{"compound": "TaCu", "space_group": "P-6m2", "method": "r2SCAN", "density of states within about 0.2 eV of the Fermi level [states/eV per atom]": 0.582, "mean Fermi velocity [10⁵ m/s]": 5.076, "Drude plasma energy (mean over directions) [eV]": 5.461, "Drude plasma energy (in the basal plane) [eV]": 5.569, "Drude plasma energy (along c) [eV]": 5.240, "resistivity times mean free path, ρλ (mean over directions) [10⁻¹⁶ Ω m²]": 9.819}
{"compound": "Ca2Pd3Au", "space_group": "R-3m", "method": "vdW-DF-C09", "volume [Å³ per atom]": 19}
{"compound": "ZrTi2AlB", "space_group": "P4/mmm", "method": "HSEsol", "volume [Å³ per atom]": 16}
{"compound": "Hf2InC MAX phase", "method": "PBEsol", "density of states within about 0.2 eV of the Fermi level [states/eV per atom]": 0.247}
{"compound": "L12 Pt3In", "system": "+2.25% uniaxial strain along [111], other dimensions held", "method": "HSE06", "lowest optical phonon at the zone centre (negative if imaginary) [cm⁻¹]": 94.50}
{"compound": "SiGe", "space_group": "Amm2", "system": "+3% shear strain between [100] and [001]", "method": "GFN1-xTB (tight binding)", "remark": "without LO-TO splitting", "highest zone-center phonon frequency [cm⁻¹]": 433, "experiment": "Si0.5Ge0.5 (diamond-type random alloy, Fd-3m): highest zone-centre phonon 490 cm⁻¹ (film, 300 K, Raman scattering)"}
{"compound": "Ag2SiTe3", "space_group": "C2/c", "method": "r2SCAN", "formation energy [eV per atom]": 0.0}
{"compound": "Nb2W3C2N3", "space_group": "P3m1", "method": "vdW-DF3-opt2", "density of states within about 0.2 eV of the Fermi level [states/eV per atom]": 0.210}
{"compound": "Au3Pd2", "space_group": "I4/mmm", "method": "PBEsol", "remark": "without LO-TO splitting", "highest zone-center phonon frequency [cm⁻¹]": 189}
{"compound": "La2PTe", "space_group": "P4/mmm", "method": "LDA", "formation energy [eV per atom]": -1.6}
{"compound": "Mg2CuGaSe4", "space_group": "I-42m", "system": "+0.8% uniaxial strain along [110]", "method": "HISS+SOC", "computed band gap [eV]": 2.6}
{"compound": "Ca2Cu4SeS3", "space_group": "Cm", "method": "PET-MAD-S 1.6 (machine-learned potential)", "formation energy [eV per atom]": -1.1}
{"compound": "HfO2", "space_group": "Pca21", "system": "+3.6% shear strain between [100] and [010]", "method": "PET-OMat-S (machine-learned potential)", "energy relative to the unstrained cell [meV/atom]": 5.576, "shear stress [GPa]": 4.411}
{"compound": "AlB2P3", "space_group": "P3m1", "method": "PET-OMat-S (machine-learned potential)", "mean lattice thermal conductivity at 300 K [W/(m K)]": 63.14, "lattice thermal conductivity across the c axis at 300 K [W/(m K)]": 74.23, "lattice thermal conductivity along the c axis at 300 K [W/(m K)]": 40.96, "mean lattice thermal conductivity at 300 K with a single isotope of each element [W/(m K)]": 64.82}
{"compound": "Pb3CdSn2S6", "space_group": "C2/m", "method": "MS1", "remark": "doubtful: it includes the strain energy of another functional's geometry", "formation energy [eV per atom]": -0.4}
{"compound": "β-KrF2", "space_group": "P42/mnm", "method": "LDA", "remark": "without LO-TO splitting", "highest zone-center phonon frequency [cm⁻¹]": 548}